Computed values

We ran HSE06 on the Ti-Nb-Cu-Al compound TiNbCuAl5 [P4/mmm] and found that its calculated band gap is 0.0 eV. When the Zn-In compound Zn2In [Pmmn] is calculated with PBEsol, the mean atomic volume is 19 A^3/atom. We ran AM05 on Ga4P3Bi [R3m] and found that its average DOS within approximately ±0.2 eV of the Fermi level is 0.128 states/eV per atom. When SrH2CaO2BrCl [Cm] is calculated with r²SCAN, the low-frequency dielectric constant is 7. When calcium rhodium platinum boride (Ca2Rh3Pt2B4) [Fmmm] is calculated with r²SCAN, the e-ph coupling constant is 0.386 and the electron mean free path λ (300 K) is 6.067 nm. We ran PBEsol on cobalt sulfide (CoS) [P63/mmc] (keeping the TaS lattice) and found that its lowest zone-center optical phonon frequency (negative if imaginary) is -193.3 cm-1. When Rb2WOCl5 [I4mm] (+0.75% [001] uniaxial strain) is calculated with PBEsol, the mean atomic volume is 26 A^3/atom. When sodium cadmium zinc phosphide (Na2CdZnP2) [P-6m2] is calculated with PBEsol, the mean atomic volume is 21 A^3/atom. When the Ba-Au compound Ba2Au [P-3m1] is calculated with PBEsol, the average DOS within approximately ±0.4 eV of the Fermi level is 0.835 states/eV per atom. When NbRuNiCu [Pmmm] is calculated with HSEsol, the average DOS within approximately ±0.2 eV of the Fermi level is 0.164 states/eV per atom and the mean Fermi velocity ⟨vF⟩ is 5.139 10⁵ m/s. We ran QSGW on potassium strontium antimonide (KSrSb) [F-43m] and found that its calculated band gap is 2.6 eV. We ran rev-vdW-DF2 on Ag3AsS4 [Pmn21] and found that its mean atomic volume is 23 A^3/atom. Experiment gives Ag3AsS4 (Pmn21) a volume of 22.33 Å³/atom (diffraction). We ran r²SCAN on ZrGeO4 [Cmmm] (biaxially strained by -0.75% in the (001) plane) and found that its E(ε) − E(0) is 1.745 meV per atom and its mean in-plane stress (negative in compression) is -3.012 GPa. When CdY2Ag [P4/mmm] (+1.2% biaxial strain in the (001) plane) is calculated with HSE06, the calculated band gap is 0.0 eV. When ScRhCuSi [F-43m] (on the lattice of ScRhCuAl) is calculated with r²SCAN, the average nearest-neighbour interatomic distance is 2.683 Å and the mean distance d_avg of the 8 nearest atoms from the Si site is 2.683 Å. We ran HSE06 on hafnium tin oxide (HfSn3O8) [Pmmm] and found that its calculated band gap is 3.4 eV.